Computed values

| compound | space group | case | method | remark | result | measured |
|---|---|---|---|---|---|---|
| Mg2NbAs3 | Cmc21 | - | DFT (PBEsol) | - | volume 23 Å³ per atom | - |
| (001)-oriented Nb<sub>2</sub>B<sub>3</sub> surface | Cmcm, No. 63 | 4.7 Å thin film | r²SCAN+SOC | doubtful: it includes the strain energy of another functional's geometry | surface energy 3.2 J/m² | - |
| In<sub>4</sub>Se<sub>3</sub>S | P6<sub>3</sub>mc, No. 186 | As-for-S substitution (As<sub>S</sub>), 1/6 substitution | r²SCAN+D4 | - | substitution energy 1.8 eV | - |
| dimolybdenum carbide | P-31m, No. 162 | - | DFT (PBEsol) | - | density of states within about 0.4 eV of the Fermi level 0.653 states/eV per atom | - |
| HfPdNiAl | P63mc | - | PET-OMat-S (machine-learned potential) | - | lowest optical phonon at the zone centre (negative if imaginary) 86.60 cm⁻¹ | - |
| BaMg<sub>2</sub>PtSi | I4mm, No. 107 | neutral Si self-interstitial (Si<sub>i</sub>), 25-atom simulation cell | mBEEF | doubtful: the average over energy may be far from the value at the Fermi level itself, and can even change the other way | density of states within about 0.4 eV of the Fermi level 0.371 states/eV per atom | - |
| RuAl<sub>2</sub> | I4/mmm, No. 139 | - | r²SCANh | doubtful | calculated widest gap near the Fermi level 0.452 eV; calculated gap between filled and empty levels 0.452 eV | RuAl2 (Fddd): band gap 0.3 eV (polycrystal, 95% dense, Arrhenius fit of resistivity above 500 K) |
| La2SbO2 | I4/mmm | (101) surface, 7.7 Å film | vdW-DF-cx | doubtful: it includes the strain energy of another functional's geometry | surface energy 1.0 J/m² | - |
| (10-10)-oriented Mg<sub>3</sub>Ir<sub>2</sub>PtIn<sub>3</sub> surface | P-62m, No. 189 | 6.6 Å thin film | DFT (PBEsol) | - | surface energy 1.3 J/m² | - |
| KNaTaNbS<sub>6</sub> | P1, No. 1 | - | DFT-LDA | - | volume 21 Å³ per atom | - |
| PdPt3Cu4 | Im-3m | - | r2SCAN meta-GGA | - | energy of mixing from PdCu and PtCu in the Pm-3m structure -9.565 meV/atom | - |
| CuAl<sub>5</sub> | P-6m2, No. 187 | neutral Al monovacancy (V<sub>Al</sub>) (site 2 of 3), 24-atom simulation cell | DFT-LDA | - | density of states within about 0.4 eV of the Fermi level 0.397 states/eV per atom | - |
| MnCr<sub>2</sub>O<sub>8</sub> | P-3, No. 147 | - | r²SCAN+rVV10 | - | net moment 0.3 μB per atom | - |
| (110)-oriented Au<sub>8</sub>Ag<sub>3</sub>Ga<sub>2</sub> surface | Cmmm, No. 65 | 20.9 Å thin film | BEEF-vdW | doubtful: it includes the strain energy of another functional's geometry | surface energy 0.7 J/m² | - |
| MoRhPt | I4mm, No. 107 | neutral Pt monovacancy (V<sub>Pt</sub>), supercell size: 27 atoms, reference: pure elements | HSE06 hybrid DFT | doubtful: it includes the strain energy of another functional's geometry | defect formation energy 3.0 eV | - |
| Ba<sub>4</sub>Na<sub>4</sub>Se<sub>3</sub>SF<sub>4</sub> | I4mm, No. 107 | - | vdW-DF2 | - | mean electron mass 0.33 electron masses | - |